{"compound": "LuCuSn", "space_group": "P63mc", "system": "-1.6% biaxial strain in the (10-10) plane", "method": "vdW-DF-C09", "calculated bandgap [eV]": 0.0}
{"compound": "Au2HgSn", "space_group": "P-6m2", "system": "at 1 GPa", "method": "PBEsol", "calculated bandgap [eV]": 0.0}
{"compound": "CuPt-ordered In₀.₅Ga₀.₅P", "system": "under biaxial strain of -3.6% in the (101̄0) plane", "method": "GW (G₀W₀@PBE)", "calculated bandgap [eV]": 1.2, "expt.": "unstrained In0.5Ga0.5P (CuPt-ordered, R3m): band gap = 1.8 eV (298 K, approximate, spontaneously ordered sample)"}
{"compound": "NaLiSe", "space_group": "F-43m", "system": "-1.5% biaxial strain in the (001) plane", "method": "PBE0@PBE", "calculated bandgap [eV]": 4.1}
{"compound": "ordered Ge₀.₂₅Si₀.₇₅O₂", "space_group": "Cmmm, No. 65", "method": "PBE0", "calculated bandgap [eV]": 6.8}
{"compound": "TaNb₃VN₅", "space_group": "R3m, No. 160", "system": "P = 2 GPa", "method": "PBEsol", "calculated bandgap [eV]": 0.0}
{"compound": "NiAl₂", "space_group": "I4/mmm, No. 139", "system": "under biaxial strain of +1% in the (001) plane", "method": "PBEsol", "calculated bandgap [eV]": 0.0}
{"compound": "ordered Ga₀.₅Al₀.₅Sb", "space_group": "Cm, No. 8", "system": "under biaxial strain of +2.4% in the (001) plane", "method": "LDA", "remark": "doubtful: the gap is so narrow that the bands may be crossed or inverted", "calculated bandgap [eV]": 0.1}
{"compound": "Al₂NP", "space_group": "Pmc2₁, No. 26", "method": "PBEsol0", "calculated bandgap [eV]": 2.0}
{"compound": "Os2P2NCl", "space_group": "Pc", "method": "HSE06@PBE", "calculated bandgap [eV]": 0.8}
{"compound": "hcp Ru", "space_group": "P6₃/mmc, No. 194", "system": "under biaxial strain of +1.5% in the (101̄0) plane", "method": "rSCAN", "calculated bandgap [eV]": 0.0, "expt.": "unstrained Ru (hexagonal, P63/mmc): band gap = 0 eV (a metal, no gap)"}
{"compound": "stishovite (SiO2)", "space_group": "P42/mnm", "method": "HSE06@PBE", "calculated bandgap [eV]": 7.2, "expt.": "optical gap = 8.75 eV (single crystal, 290 K, optical absorption threshold)"}
{"compound": "ordered W₀.₅Mo₀.₅Se₀.₇₅Te₁.₂₅", "space_group": "P3m1, No. 156", "system": "+3.38% [11̄00]/[0001] shear strain", "method": "HSE06@PBE", "calculated bandgap [eV]": 1.0}
{"compound": "PbSO₄", "space_group": "Pmn2₁, No. 31", "method": "PW91", "calculated bandgap [eV]": 4.2}
{"compound": "CaCd₂As₂", "space_group": "P3̄m1, No. 164", "method": "PBEsol0", "calculated bandgap [eV]": 1.6}
{"compound": "HTaO3", "space_group": "R-3c", "method": "PBEsol", "calculated bandgap [eV]": 2.4, "expt.": "HTaO3 (phase not stated): optical gap = 4.7 eV (powder, described as N-doped, UV-vis diffuse reflectance)"}